Computed values

We ran rVV10 on CsCl-type MnPd (remark: not the ground state) and found that its volume is 15.4 A^3/atom. In experiments on MnPd (Pm-3m), the volume is 15.63 Å³/atom (diffraction).